[rev-vdW-DF2] NbSi6C5Ge2 (space group R3m): volume = 13.5 Å³ per atom
[MACE-MPA-0 (machine-learned potential)] PbSe (space group F-43m): volume = 40.4 Å³ per atom [experimental value: PbSe (Fm-3m): volume 28.71 Å³/atom (diffraction)]
[DFT (PBE)] HfSrCO (space group R3m), -0.8% biaxial strain in the (0001) plane: volume = 15.0 Å³ per atom
[PET-MAD-S 1.6 (machine-learned potential)] NaS (space group P63/mmc): volume = 27.2 Å³ per atom [experimental value: NaS (R-3m): volume 26.23 Å³/atom (diffraction)]
[DFT (PBE)] SrBaO2 (space group P4/mmm), at 3 GPa: volume = 19.6 Å³ per atom
[DFT (PBEsol)] CoTiSi (space group Pnma): volume = 12.7 Å³ per atom
[non-SCC DFTB (tight binding)] β-quartz SiO2, +1.6% biaxial strain in the (10-10) plane: volume = 13.2 Å³ per atom [experimental value: unstrained SiO2 (P6222): volume 13.23 Å³/atom (diffraction)]
[PET-OMAD-S (machine-learned potential)] SnSi3C2Ge2 (space group Amm2), at 6 GPa: volume = 15.5 Å³ per atom